Simulation summary

[SevenNet-0 (machine-learned potential)] monoclinic Cu2HgSiSeTe3 (Cm): volume = 27 A^3/atom
[r2SCAN+rVV10] Mg2Pd2TeSeO12 (C2): volume = 11 A^3/atom
[DFT (PBEsol)] Sr2AuZn2Sb3 (P63/mmc), at 0.5 GPa: volume = 27 A^3/atom
[DFT (PBEsol)] monoclinic Sc5SiSeS3 (Cm), (010) biaxial strain, ε = -2.4%: volume = 17 A^3/atom
[DFT (PBEsol)] CdSc2HfO6 (P-6m2): volume = 13 A^3/atom
[HSE06+D3(BJ)] WMo3S7Se (P3m1): volume = 17 A^3/atom
[DFT (LDA)] trigonal Hg2CdSeTe2 (P3m1): volume = 31 A^3/atom
[hybrid DFT (HSE06)] orthorhombic NbSn2 (Fddd): volume = 22 A^3/atom [expt.: volume 22.12 Å³/atom (diffraction)]